First-principles data

Crystal	Symmetry	Case	Functional	Remark	Result	measured
Cu3Au-type Ir$_3$Zr	-	-	GGA-PBE	-	lowest optical phonon at the zone centre (negative if imaginary) 134.3 cm⁻¹	-
zinc-blende InP	F$\bar{4}$3m	at 1 GPa	MACE-MPA-0+D3(BJ) (machine-learned potential)	-	volume 25.6 Å³ per atom	InP (F-43m) at ambient pressure: volume 25.27 Å³/atom (diffraction)
ZnLa	Pm$\bar{3}$m	-	GGA-PBE	-	density of states within about 0.2 eV of the Fermi level 1.047 states/eV per atom; mean Fermi velocity 3.972 10⁵ m/s	-
B2 IrAl	Pm-3m	at 10 GPa	GGA-PBEsol	-	bulk modulus 294 GPa	-
MoP	P-6m2	-	GGA-PBEsol	-	resistivity at 300 K 10.2 μΩ cm	-
wurtzite BN	-	biaxial ε$_∥$ = +1.6%, (11$\bar{2}$0) plane	GFN1-xTB (tight binding)	-	mean electron effective mass 1.27 electron masses	-
body-centered tetragonal In	-	-	r²SCAN	-	resistivity at 300 K 10.3 μΩ cm	resistivity 8.37 μΩ cm (A6)
MoVN$_2$	Imm2	-	GGA-PBEsol	-	volume 9.1 Å³ per atom	-
CsCl-type CsBr	Pm$\bar{3}$m	at 8 GPa	GGA-PBEsol	without LO-TO splitting	highest zone-center phonon frequency 128 cm⁻¹	CsBr (Pm-3m) at ambient pressure: highest zone-centre phonon 76.39 cm⁻¹ (measured phonon dispersion)
dolomite (MgCaC$_2$O$_6$)	-	biaxial ε$_∥$ = -1%, (0001) plane	HSE06@PBE	-	computed band gap 7.26 eV	-
TiSiO$_4$	I$\bar{4}$m2	uniaxial [110] strain of +2.4%	GGA-PBEsol	-	lowest optical phonon at the zone centre (negative if imaginary) 233.0 cm⁻¹; mean lattice thermal conductivity at 300 K 20.38 W/(m K); lattice thermal conductivity across the c axis at 300 K 20.03 W/(m K); lattice thermal conductivity along the c axis at 300 K 21.08 W/(m K); mean lattice thermal conductivity at 300 K with a single isotope of each element 20.50 W/(m K)	-
TiTa2Al	P4/mmm	-	GGA-PBEsol	-	resistivity times mean free path, ρλ (in the basal plane) 8.926 10⁻¹⁶ Ω m²; resistivity times mean free path, ρλ (along c) 7.282 10⁻¹⁶ Ω m²	-
C	Fd$\bar{3}$m	biaxial ε$_∥$ = +2%, (001) plane	GLLB-SC	-	hole mass (harmonic mean over directions) 0.328 m_e	unstrained C (diamond, Fd-3m): hole mass 0.75 m_e (300 K, density-of-states)
RuRhAgCu	F-43m	-	GGA-PBE	-	density of states within about 0.2 eV of the Fermi level 1.432 states/eV per atom; mean Fermi velocity 2.299 10⁵ m/s; spin polarisation near the Fermi level 25.48 %; largest spin moment on one atom 0.770 μB	-
2H-CuScO2	P63/mmc	-	HSE06	-	computed smallest direct gap 3.763 eV	CuScO2 (3-layer polytype, R-3m): optical gap 3.88 eV (powder, UV-vis absorption spectra)
YLa$_3$N	Pm$\bar{3}$m	-	GGA-PBEsol	-	density 6.364 g/cm³; mean distance to the nearest neighbour 2.781 Å; lattice constant a 5.137 Å; mean distance from the Y site to its 12 nearest neighbours 3.633 Å	-
MoNb	Pm$\bar{3}$m	-	PBEsol+SOC	doubtful	mean Fermi velocity 8.612 10⁵ m/s	-
SnInAu$_2$	P$\bar{6}$m2	-	r²SCAN	-	volume 22.5 Å³ per atom	-
AuLi$_3$	Fm$\bar{3}$m	uniaxial [001] strain of -3%	GGA-PBE	-	volume 15.4 Å³ per atom	unstrained AuLi3 (Fm-3m): volume 15.64 Å³/atom (diffraction)
LuRu	Pm-3m	-	PET-OMAD-S (machine-learned potential)	-	longitudinal speed of sound in a polycrystal 3.956 km/s; transverse speed of sound in a polycrystal 2.024 km/s; elastic Debye temperature 258.8 K	-
AlWN$_2$	P3m1	-	PET-OMat-S (machine-learned potential)	-	volume 11.2 Å³ per atom	-
B2 AlCo	Pm$\bar{3}$m	-	GGA-PBEsol	-	volume 11.2 Å³ per atom	-
AlBNP	P3m1	-1% uniaxial strain along [1-100]	PET-MAD-S 1.6+D3(BJ) (machine-learned potential)	-	energy relative to the unstrained cell 1.256 meV/atom; uniaxial stress, positive in tension -3.518 GPa	-
3C-SiC	-	shear strain of +1.8% between the [001] and [110] directions	GGA-PBEsol	without LO-TO splitting	highest zone-center phonon frequency 796 cm⁻¹	unstrained SiC (3C (zinc blende), F-43m): highest zone-centre phonon 797.5 cm⁻¹ (292 K, FTIR reflectance)